Simulation summary

formula & symmetry & system & method & remark & result & experiment \\
\hline
Te2MoO9 & P4/mmm & - & PET-MAD-S 1.6 (machine-learned potential) & - & second-order elastic constant C44 74.19 GPa & - \\
silicon dioxide & P4_2/mnm & at the lattice parameters of GeO2 & SevenNet-0 (machine-learned potential) & - & second-order elastic constant C44 104.1 GPa; Poisson's ratio (Hill) 0.111; polycrystalline longitudinal sound velocity 7.817 km s⁻¹; isotropic aggregate VS 5.171 km s⁻¹; Debye temperature from elastic constants 788.7 K & unstrained SiO2 (amorphous): Poisson's ratio = 0.17, longitudinal speed of sound = 5.96 km/s (typical value for silica optical fibre), transverse speed of sound = 3764 m/s (293 K, fused silica); unstrained SiO2 (hexagonal, P3121): Debye temperature = 602 K (from elastic constants, from elastic data) \\
ordered CdS0.5Te0.5 & P3m1 & - & PET-OMAD-S (machine-learned potential) & - & second-order elastic constant C44 8.66 GPa; Poisson's ratio (Hill) 0.384; polycrystalline longitudinal sound velocity 3.407 km s⁻¹; isotropic aggregate VS 1.481 km s⁻¹; Debye temperature from elastic constants 161.6 K & - \\
GaAlPSb & P3m1 & - & PET-OMat-S (machine-learned potential) & - & second-order elastic constant C44 27.77 GPa & - \\
GaB3N2P2 & P3m1 & - & GFN1-xTB (tight binding) & - & second-order elastic constant C44 93.17 GPa & - \\
Ga5NP2As2 & R3m & - & PET-MAD-S 1.6 (machine-learned potential) & - & second-order elastic constant C44 44.91 GPa & - \\
ordered Sn0.2Si0.8C & R3m & - & PET-MAD-S 1.6+D3(BJ) (machine-learned potential) & - & second-order elastic constant C44 122.8 GPa & - \\
ordered AlTe0.25Se0.25S0.5 & P3m1 & - & PET-MAD-S 1.6+D3(BJ) (machine-learned potential) & - & second-order elastic constant C44 8.16 GPa & - \\
chalcopyrite zinc tin arsenide & - & - & LDA & - & second-order elastic constant C44 42.91 GPa; Poisson's ratio (Hill) 0.282; polycrystalline longitudinal sound velocity 4.383 km s⁻¹; isotropic aggregate VS 2.415 km s⁻¹; Debye temperature from elastic constants 274.4 K & transverse speed of sound = 2.49 km/s, Debye temperature = 271.1 K (extrapolated to 0 K) \\
ZrSi & Fm-3m & - & PW91 & - & second-order elastic constant C44 23.17 GPa & - \\
rocksalt zirconium monocarbide & Fm-3m & - & PBEsol & - & second-order elastic constant C44 154.6 GPa; Poisson's ratio (Hill) 0.210; polycrystalline longitudinal sound velocity 8.292 km s⁻¹; isotropic aggregate VS 5.022 km s⁻¹; Debye temperature from elastic constants 707.9 K & C44 = 159.3 GPa (cubic, single crystal, 298 K), Poisson's ratio = 0.19 (298 K), longitudinal speed of sound = 8.24 km/s (298 K), Debye temperature = 649 K (calorimetric, per gram-atom of alloy, low-temperature heat capacity) \\
AuFeMn2O6 & R3 & - & SevenNet-l3i5 (machine-learned potential) & - & second-order elastic constant C44 23.84 GPa; Poisson's ratio (Hill) 0.402; polycrystalline longitudinal sound velocity 5.292 km s⁻¹; isotropic aggregate VS 2.143 km s⁻¹; Debye temperature from elastic constants 324.2 K & - \\
Au & Fm-3m & - & rev-vdW-DF2 & - & second-order elastic constant C44 32.87 GPa & C44 = 42.1 GPa (cubic, single crystal) \\
ordered In0.5GaAl0.5O3 & R3 & - & SevenNet-l3i5 (machine-learned potential) & - & second-order elastic constant C44 69.80 GPa; Poisson's ratio (Hill) 0.310; polycrystalline longitudinal sound velocity 7.030 km s⁻¹; isotropic aggregate VS 3.687 km s⁻¹; Debye temperature from elastic constants 561.1 K & - \\
B1 tantalum monocarbide & - & - & rVV10 & - & second-order elastic constant C44 166.4 GPa; Poisson's ratio (Hill) 0.230; polycrystalline longitudinal sound velocity 6.474 km s⁻¹; isotropic aggregate VS 3.835 km s⁻¹; Debye temperature from elastic constants 560.6 K & C44 = 153 GPa (B1, single crystal, ultrasonics), Poisson's ratio = 0.24 (face centered cubic), Debye temperature = 590 K (rock salt, powder, calorimetric, specific heat) \\
BiSbSe2Te & R3m & - & PET-OMat-S+D3(BJ) (machine-learned potential) & - & second-order elastic constant C44 23.55 GPa & - \\
Mg3Zn3S5Se & P3m1 & - & PET-MAD-S 1.6 (machine-learned potential) & - & second-order elastic constant C44 20.73 GPa; Poisson's ratio (Hill) 0.324; polycrystalline longitudinal sound velocity 5.467 km s⁻¹; isotropic aggregate VS 2.791 km s⁻¹; Debye temperature from elastic constants 334.1 K & - \\
InSbI6 & R3 & - & PET-MAD-S 1.6+D3(BJ) (machine-learned potential) & - & second-order elastic constant C44 6.63 GPa; Poisson's ratio (Hill) 0.224 & - \\
FePtPd3Ni3 & P-4m2 & - & SevenNet-0 (machine-learned potential) & - & second-order elastic constant C44 68.47 GPa & - \\
TaCd3 & Pm-3m & - & PBEsol & - & second-order elastic constant C44 72.72 GPa; Poisson's ratio (Hill) 0.298; polycrystalline longitudinal sound velocity 4.132 km s⁻¹; isotropic aggregate VS 2.217 km s⁻¹; Debye temperature from elastic constants 277.4 K & - \\
CSi5 & P3m1 & - & GFN1-xTB (tight binding) & - & second-order elastic constant C44 45.35 GPa; Poisson's ratio (Hill) 0.293; Vickers hardness HV from an empirical formula 6.674 GPa; polycrystalline longitudinal sound velocity 8.091 km s⁻¹; isotropic aggregate VS 4.379 km s⁻¹; Debye temperature from elastic constants 552.1 K & - \\
ordered Sc0.5In0.5N & P4/mmm & - & PET-MAD-S 1.6 (machine-learned potential) & - & second-order elastic constant C44 134.7 GPa; Poisson's ratio (Hill) 0.236; polycrystalline longitudinal sound velocity 7.469 km s⁻¹; isotropic aggregate VS 4.390 km s⁻¹; Debye temperature from elastic constants 633.1 K & - \\
In5Bi & R-3m & - & PET-OMat-S (machine-learned potential) & doubtful: it relaxed to a cell whose proportions differ from the given one's by over 8% & second-order elastic constant C44 1.15 GPa & - \\
Cu3Mn3BiSb2 & P3m1 & - & SevenNet-0 (machine-learned potential) & - & second-order elastic constant C44 15.43 GPa & - \\
ZrCu2Ag & Fm-3m & - & PBEsol & - & second-order elastic constant C44 72.36 GPa; Poisson's ratio (Hill) 0.366; polycrystalline longitudinal sound velocity 4.695 km s⁻¹; isotropic aggregate VS 2.161 km s⁻¹; Debye temperature from elastic constants 292.3 K & - \\
CdHgSnSe4 & I-4 & - & PET-OMat-S (machine-learned potential) & - & second-order elastic constant C44 16.07 GPa & - \\
ordered Sn1.5Ge0.5C & P3m1 & - & MACE-MPA-0 (machine-learned potential) & - & second-order elastic constant C44 19.02 GPa; Poisson's ratio (Hill) 0.375; Vickers hardness HV from an empirical formula 3.336 GPa; polycrystalline longitudinal sound velocity 4.207 km s⁻¹; isotropic aggregate VS 1.880 km s⁻¹; Debye temperature from elastic constants 232.4 K & - \\
TiMoCN & R3m & - & SevenNet-0 (machine-learned potential) & - & second-order elastic constant C44 69.96 GPa; Poisson's ratio (Hill) 0.395; polycrystalline longitudinal sound velocity 6.929 km s⁻¹; isotropic aggregate VS 2.882 km s⁻¹; Debye temperature from elastic constants 450.4 K & - \\
CuAu-ordered In0.5Ga0.5Sb & - & - & SevenNet-l3i5 (machine-learned potential) & - & second-order elastic constant C44 17.43 GPa; Poisson's ratio (Hill) 0.302; Vickers hardness HV from an empirical formula 2.242 GPa; polycrystalline longitudinal sound velocity 3.121 km s⁻¹; isotropic aggregate VS 1.663 km s⁻¹; Debye temperature from elastic constants 172.3 K & - \\
LiRhAl2 & Fm-3m & at the lattice parameters of LiRhGa2 & PBEsol & - & second-order elastic constant C44 103.3 GPa; Poisson's ratio (Hill) 0.284; polycrystalline longitudinal sound velocity 6.472 km s⁻¹; isotropic aggregate VS 3.555 km s⁻¹; Debye temperature from elastic constants 496.3 K & - \\
rocksalt lutetium monosulfide & - & - & PBEsol & - & second-order elastic constant C44 22.27 GPa; Poisson's ratio (Hill) 0.308; polycrystalline longitudinal sound velocity 4.433 km s⁻¹; isotropic aggregate VS 2.334 km s⁻¹; Debye temperature from elastic constants 292.7 K & - \\
RbLaBi & I4/mmm & - & MACE-MPA-0 (machine-learned potential) & - & second-order elastic constant C44 9.41 GPa & - \\